DFT-HSE06 run on MnAl2AsO8 in Cmmm finished: calculated minimum direct energy gap = 0.30 eV
DFT-HSE06 run on YCuTe2 in P3m1 finished: calculated minimum direct energy gap = 2.10 eV, calculated E_g^SOC = 0.87 eV, calculated lowest direct bandgap including spin-orbit interaction = 1.84 eV; vs observed: YCuTe2 (low-temperature trigonal, P-3m1): band gap = 0.6 eV (ceramic)
r²SCAN+rVV10 run on Rb₂ZnNp₂S₆ in C2/m, monoclinic finished: calculated minimum direct energy gap = 1.15 eV, calculated E_g^SOC = 0.96 eV
DFT-HSE06 run on ReH2Br6 in P21/c finished: calculated minimum direct energy gap = 2.43 eV